Computed values

Within r2SCAN+D3(BJ), a freestanding sheet of ReNb₃Se₈ (Cm, monoclinic) (1 ML) is found to have an E$_{form}$ of -0.79 eV atom⁻¹. Within DFT-HSE06, triclinic Ag$_{4}$Cu$_{5}$ (P$\bar{1}$, triclinic) is found to have a D(E) averaged from about 0.2 eV below to about 0.2 eV above E$_{F}$ of 0.223 states/eV per atom. BaAl2B2O7 (R32) was studied in MACE-MPA-0+D3(BJ) (machine-learned potential), where its E$_{form}$ equals -3.01 eV atom⁻¹. The (001) surface of monoclinic TiTa$_{2}$W$_{4}$ (C2/m, monoclinic) (14.2 Å slab) was studied in optPBE-vdW, where its D(E) averaged from about 0.2 eV below to about 0.2 eV above E$_{F}$ equals 0.778 states/eV per atom. Within rVV10, a neutral In-on-Ga antisite (site 1 of 3) in In3Ga3S2Se4 (P3m1) (36-atom cell) is found to have an average outward displacement of the defect's nearest neighbors of 0.145 Å and a greatest distance moved by any host atom of 0.188 Å. Within DFT-HSE06, a neutral antimony-on-gallium antisite defect (Sb$_\text{Ga}$) in tetragonal GaGe$_{2}$Sb (I$\bar{4}$2d, tetragonal) (cell size N$_{atoms}$ = 32) is found to have a D(E) averaged from about 0.4 eV below to about 0.4 eV above E$_{F}$ of 0.250 states/eV per atom. Within SevenNet-l3i5 (machine-learned potential), a neutral platinum-on-indium antisite defect (Pt$_\text{In}$) in tetragonal Pt$_{4}$InP (P4/mmm, tetragonal) (24-atom cell, chemical potentials of the pure elements) is found to have a formation enthalpy of 1.69 eV. Within mBEEF, a neutral Te vacancy in Cu3SiTe4 (I-42m) (32-atom cell) is found to have a D(E) averaged from about 0.4 eV below to about 0.4 eV above E$_{F}$ of 0.406 states/eV per atom. The (010) surface of monoclinic Rb$_{2}$CaZn$_{2}$Se$_{4}$ (C2/m, monoclinic) (6.2 Å slab) was studied in DFT-PBEsol, where its computed direct band gap equals 0.597 eV. Within r2SCAN+D3(BJ)-ATM, the (010) surface of orthorhombic Sc$_{2}$InAl$_{2}$N$_{5}$ (Imm2, orthorhombic) (4.4 Å slab) is found to have a computed direct band gap of 2.094 eV. A neutral W vacancy (next to 4 Ta and 4 W) in Ta2Nb2W7Mo (P3m1) (36-atom cell, from the pure elements) was studied in DFT-r2SCAN, where its formation enthalpy equals 4.22 eV. Co substituting for Mg (site 2 of 2) in β-MgMoO4 (C2/m) (1 in 8) was studied in r2SCAN+rVV10, where its computed widest DOS gap near the Fermi level E$_{F}$ equals 1.586 eV and its computed HOMO-LUMO gap equals 1.586 eV. When undoped MgMoO4 (C2/m) is measured, the band gap is 4.97 eV (single crystal, optical absorption edge). Within r2SCAN+rVV10, Pb substituting for Ir in RhIrB2O6 (R-3) (1 in 4) is found to have a substitution energy of 0.28 eV. Within EAM (force field), monoclinic PdCu$_{3}$Au (Cm, monoclinic) is found to have an incompressibility of 128 GPa. Within rVV10, 1T-NbTe$_{2}$ is found to have a D(E) averaged from about 0.4 eV below to about 0.4 eV above E$_{F}$ of 0.647 states/eV per atom. monoclinic Hf$_{3}$VS$_{4}$Se$_{4}$ (Pm, monoclinic) was studied in HSE06+D3(BJ), where its D(E) averaged from about 0.4 eV below to about 0.4 eV above E$_{F}$ equals 0.192 states/eV per atom, its spin polarization near the Fermi level equals 49.58 % and its maximum spin magnetic moment on a single atom equals 1.629 μB. Within DFT-r2SCAN, a tin dopant on an aluminum site (Sn$_\text{Al}$) in tetragonal TaFe$_{2}$Al (P4/mmm, tetragonal) (site fraction 1/8) is found to have a substitution energy of 1.89 eV. Within r2SCAN+D3(BJ), a bismuth dopant on a selenium site (Bi$_\text{Se}$) (next to 3 Cd and 3 Mg) in trigonal MgCd$_{2}$SSe$_{2}$ (P3m1, trigonal) (site fraction 1/18) is found to have a substitution energy of 3.38 eV. Within DFT-HSE06, a neutral Ga vacancy in Mg2In3GaO8 (R-3m) (56-atom cell, from the pure elements) (remark: doubtful: it includes the strain energy of another functional's geometry) is found to have a formation enthalpy of 10.29 eV. An antimony dopant on a selenium site (Sb$_\text{Se}$) (6-fold site) in monoclinic Rb$_{2}$BaSn$_{2}$Se$_{4}$ (C2/m, monoclinic) (site fraction 1/12) was studied in DFT-r2SCAN, where its a-axis length equals 18.68 Å, its b lattice parameter equals 4.250 Å, its length of lattice vector c equals 8.980 Å, its average distance from the impurity site to the 2 nearest atoms equals 2.920 Å and its volumetric strain based on volume per atom equals 0.123 %. A neutral titanium-on-hafnium antisite defect (Ti$_\text{Hf}$) in rhombohedral Hf$_{2}$Ti$_{3}$Rh (R$\bar{3}$m, rhombohedral) (cell size N$_{atoms}$ = 24) was studied in DFT (LDA), where its D(E) averaged from about 0.4 eV below to about 0.4 eV above E$_{F}$ equals 1.252 states/eV per atom. monoclinic Fe$_{2}$Ru$_{3}$Co$_{4}$Ni (Pm, monoclinic) was studied in MACE-MPA-0 (machine-learned potential) (remark: doubtful: the cell and its end members may not have kept one structure), where its enthalpy of mixing ΔH$_{mix}$ from the P4/m end members Fe$_{5}$Co$_{4}$Ni and Ru$_{5}$Co$_{4}$Ni equals 56.73 meV per atom. Within HISS, the (010) surface of monoclinic Mg$_{2}$GeSiO$_{6}$ (P2$_{1}$/c, monoclinic) (10.1 Å slab) is found to have a computed band gap of 5.48 eV. A freestanding sheet of Sb₂SSeTe (C2/m, monoclinic) (1 ML) was studied in HSE06+D3(BJ), where its electron affinity (EA) equals 4.53 eV.